Q: What does r2SCAN give for the (210) surface of V6CoSi (Pm-3) (no spin)?
A: The workfunction is 4.28 eV.

Q: What does r2SCAN give for CrAu3 (No. 221)?
A: The net spin moment is 1.15 μB/atom.

When CdSiP2 (I-42d) is measured, the smallest direct gap is 2.65 eV (298 K) and the band gap is 2.2 eV.
Task: estimate the HSE06 result for cadmium silicon phosphide (No. 122).
Answer: calculated minimum direct band gap 1.98 eV and bandgap calculated with spin–orbit coupling (SOC) 1.97 eV

Q: What does r2SCAN give for TbNiAl (P-62m) (remark: 4f levels left out)?
A: The calculated electronic band gap is 0.00 eV.

Q: What does r2SCAN give for Fe2Co21B6 (No. 225)?
A: The heat of formation is -0.11 eV/atom.

Q: What does r2SCAN+rVV10 give for a neutral Cu vacancy in Y7Cu2Te2 (Imm2)?
A: The change in net magnetic moment per vacancy is 1.53 Bohr magnetons.

Q: What does r2SCAN+rVV10 give for the (10-17) facet of NaIrSe2 (No. 166)?
A: The surface energy per unit area is 0.78 J/m².

Q: What does r2SCAN+rVV10 give for CuNb4Se8 (No. 194)?
A: The volume is 20.4 Å³/atom.

Task: estimate the r2SCAN+rVV10 result for HgGaSbTe (No. 160).
Answer: energy cost of the most favourable interchange of two atoms of different species 0.12 eV

Task: estimate the HSE06 result for Ca2Zr2O5Cl2 (No. 139).
Answer: calculated minimum direct band gap 5.96 eV and bandgap calculated with spin–orbit coupling (SOC) 5.59 eV

Q: What does r2SCAN give for the (001) facet of Hf2Ni3Cu4 (No. 12) (no spin)?
A: The surface energy per unit area is 1.82 J/m².

Task: estimate the r2SCAN result for the point defect V(O) (q = 0) in ZnRuO4 (No. 13) (O-rich).
Answer: energy of formation 1.49 eV

Task: estimate the r2SCAN result for Ni15BeSi24 (No. 156).
Answer: heat of formation -0.35 eV/atom

Experiment gives GdN (Fm-3m) a volume of 15.62 Å³/atom (diffraction).
Q: What does r2SCAN+rVV10 give for gadolinium nitride (No. 225)?
A: The volume is 15.2 Å³/atom.

Task: estimate the HSE06 result for KLi2SbS4 (No. 121).
Answer: calculated electronic band gap 3.24 eV

Experiment gives TaTe2 (C2/m) a volume of 26.32 Å³/atom (diffraction).
Q: What does r2SCAN+rVV10 give for monoclinic tantalum ditelluride (No. 12) (no spin)?
A: The volume is 26.7 Å³/atom.